DFT results

With DFT (PBEsol), we obtain for the (100) surface of InGa2P3 (space group C2) (11.8 Å film) a calculated band gap of 1.14 eV.
With r2SCAN meta-GGA, we obtain for intermetallic WRhPt$_{3}$Ni (110) (space group Cmcm) (film thickness 8.1 Å) a net magnetic moment μ of 0.19 μB per atom.
With r2SCAN meta-GGA, we obtain for ZnIn6P5As2 (space group C2) (close pair) a lattice constant a of 5.895 Å, a unit-cell edge length b of 41.39 Å, a length of lattice vector c of 5.869 Å and a shortest Zn···Zn pair distance d$_{min}$ of 3.943 Å.
With r2SCAN meta-GGA, we obtain for the (100) face of copper silicide Cu$_{8}$Si (space group I4/mmm) (film thickness 3.8 Å) a mean density of states in a window of roughly ±0.2 eV centred on E$_{F}$ of 0.396 states/eV per atom.
With MACE-MPA-0 (machine-learned potential), we obtain for Ga$_{5}$P$_{2}$AsSb$_{2}$ (space group Imm2) an atomic volume of 24.7 Å³ per atom.
Calculations on the neutral Au vacancy (site 1 of 2) in AuAsS$_{4}$ (space group P-1) (vs. pure elements, 36 atoms/cell) with DFT (PBEsol) (remark: doubtful: it includes the strain energy of another functional's geometry) yield a defect formation enthalpy ΔH$_{f}$ of 1.04 eV.
Calculations on Ga$_{5}$AlN$_{4}$P$_{2}$ (space group R3) with DFT-LDA yield a calculated largest gap near E$_{F}$ of 0.433 eV and a calculated occupied-unoccupied gap of 0.433 eV.
With DFT (PBEsol), we obtain for a substitutional N impurity at the S site (next to 1 Hf and 2 V) in a sheet of Hf$_{2}$VS$_{4}$Te$_{2}$ (site fraction 1/12) an electron work function of 5.26 eV.
With MACE-MPA-0 (machine-learned potential), we obtain for intermetallic Sc$_{6}$Ru$_{5}$Co (space group Immm) a polycrystalline shear modulus in the Voigt-Reuss-Hill approximation of 59.54 GPa, an E$_{VRH}$ of 156.3 GPa, a VRH Poisson's ratio of 0.313, a longitudinal sound velocity v$_{l}$ (polycrystalline) of 5.572 km/s, a transverse elastic wave velocity in the polycrystal of 2.907 km/s and an elastic Debye temperature θ$_{D}$ of 381.3 K.
With HSEsol, we obtain for the (100) face of calcium molybdenum oxide Ca$_{2}$MoO$_{5}$ (space group C2) (film thickness 12.9 Å) an electron affinity (EA) of 2.18 eV.
With HSE06 hybrid DFT, we obtain for the (110) face of iron oxide Fe$_{5}$O$_{8}$ (space group C2/m) (film thickness 4.8 Å) (remark: doubtful) an electron affinity (EA) of 4.97 eV.
Calculations on a (10-10) film of Mg3Ir2PdIn3 (about 13 Å thick (on the ordered crystal's own axes)) with HSE06 hybrid DFT yield a calculated band gap of 0.00 eV.
With rVV10, we obtain for intermetallic TiNiAl$_{6}$ (010) (space group C2/m) (film thickness 9.8 Å) a calculated band gap of 0.00 eV.
With BEEF-vdW, we obtain for the neutral Ni vacancy (next to 2 Ge and 10 Ni) in nickel germanide Ni$_{8}$Ge (space group I4/mmm) (27-site supercell, μ_Ge at the Ge-rich limit) (remark: doubtful: it includes the strain energy of another functional's geometry) a defect formation enthalpy ΔH$_{f}$ of 0.82 eV.
With DFT (PBEsol), we obtain for NaPdO$_{6}$I (space group P312) a bulk elastic modulus of 59 GPa.
With DFT (PBEsol), we obtain for the (110) surface of CrCoB (space group Fmmm) (3.5 Å film) (remark: doubtful) an E$_{surf}$ of 3.32 J m⁻².
With r2SCAN meta-GGA, we obtain for the (110) surface of Y3Au2Ga (space group P4/mmm) (5.0 Å film) a mean NN distance of 2.927 Å, a slab thickness between the outermost nuclei of 2.708 Å and a shortest nearest-neighbor distance of 2.892 Å.
With SOGGA11, we obtain for neutral Cr on the Ca site in calcium chromium tantalum oxide Ca$_{2}$CrTaO$_{6}$ (space group C2/m) (vs. pure elements, 40 atoms/cell) (remark: not the ground state; doubtful: it includes the strain energy of another functional's geometry) a defect formation enthalpy ΔH$_{f}$ of 4.19 eV.
With DFT (PBEsol), we obtain for intermetallic LuY$_{2}$Fe$_{3}$Co$_{6}$ (space group R-3m) an E$_{f}$ of -0.17 eV per atom.
Calculations on YVO4 (space group I41/amd) with PET-MAD-S 1.6 (machine-learned potential) yield an atomic volume of 13.3 Å³ per atom. In the lab, it shows a volume of 13.28 Å³/atom (diffraction).
Calculations on the mercury zinc sulfide HgZn$_{2}$S$_{3}$ (space group R3m) with SevenNet-0 (machine-learned potential) yield a lowest q = 0 optical phonon frequency ν$_{opt}$ (minus sign if imaginary) of 39.12 1/cm.
Calculations on a sheet of Sn2Te2Se (space group R-3m) (1 layer) with r2SCAN meta-GGA (remark: doubtful) yield an electron work function of 4.85 eV.
With optB86b-vdW, we obtain for the strontium scandium antimonide SrScSb (space group I4/mmm) a mean density of states in a window of roughly ±0.4 eV centred on E$_{F}$ of 1.138 states/eV per atom.
Calculations on intermetallic HfAuAl (space group P-6m2) with PET-OMat-S (machine-learned potential) yield a bulk elastic modulus of 127 GPa.
With HSE06+D3(BJ), we obtain for a substitutional As impurity at the Se site (site 3 of 4) in W$_{3}$MoS$_{2}$Se$_{4}$Te$_{2}$ (space group P3m1) (site fraction 1/12) (remark: doubtful: it includes the strain energy of another functional's geometry) an energy of substitution of 1.55 eV.
With DFT-LDA, we obtain for the (11-20) surface of AgCu3Ni2Sn2 (space group R-3m) (6.4 Å film) (remark: doubtful: it includes the strain energy of another functional's geometry) an E$_{surf}$ of 1.35 J m⁻².
With EV93, we obtain for the calcium platinum palladium germanide Ca$_{2}$Pt$_{3}$PdGe$_{4}$ (space group C222) a mean density of states in a window of roughly ±0.4 eV centred on E$_{F}$ of 0.465 states/eV per atom.
With EAM (force field), we obtain for intermetallic Ta$_{2}$WCu (space group P4/mmm) (remark: doubtful: it relaxed to a cell whose proportions differ from the given one's by over 8%; without LO-TO splitting) a highest Γ-point phonon frequency of 203 1/cm.
With r2SCAN meta-GGA, we obtain for the cesium selenide Cs$_{2}$Se$_{3}$ (space group Cmc2$_{1}$) a ρ of 4.265 g/cm³, a mean NN distance of 2.868 Å, a lattice constant a of 8.051 Å, a unit-cell edge length b of 11.64 Å, a length of lattice vector c of 8.357 Å and an average distance between each Se atom and its closest neighbour of 2.380 Å. As measured, Cs2Se3 (Cmc21) has a = 8.015, b = 11.406, c = 8.282 Å (diffraction, on the paper's own axes).
Calculations on the gold copper fluoride AuCuF$_{6}$ (space group P2$_{1}$/c) with PET-MAD-S 1.6 (machine-learned potential) yield an atomic volume of 13.9 Å³ per atom.
With r²SCAN-L, we obtain for NbWMo$_{2}$Si$_{2}$Ge$_{6}$ (space group Imm2) a mean density of states in a window of roughly ±0.4 eV centred on E$_{F}$ of 0.301 states/eV per atom and an E$_{mix}$ (ref. WMoSiGe$_{3}$ and NbMoSiGe$_{3}$, both Amm2) of -0.926 meV/atom.
Calculations on the (11-20) face of yttrium bismuth telluride Y$_{2}$BiTe (space group R-3m) (film thickness 10.9 Å) with r²SCAN+D3(BJ)-ATM+SOC yield a mean density of states in a window of roughly ±0.2 eV centred on E$_{F}$ of 0.530 states/eV per atom.